[GGA-PBEsol] rhombohedral Zn₂ScAl₃O₈ in R3̄m, No. 166: electron effective mass = 0.35 m0
[GGA-PBEsol] SrAl2ZrO6 in Imm2: electron effective mass = 1.17 m0
[PBE0] wurtzite InP in P63mc: calculated lowest direct band-gap energy E_dir = 2.312 eV; vs measured: InP (P63mc): band gap 1.42 eV (nanostructure, 300 K, photoluminescence)
[GGA-PBE] monoclinic CoNiSi₄ in C2/m, No. 12, (001) biaxial strain, ε = +3% (remark: doubtful: the average over energy may be far from the value at the Fermi level itself, and can even change the other way): N(E) within ~0.4 eV of EF = 0.200 states/eV per atom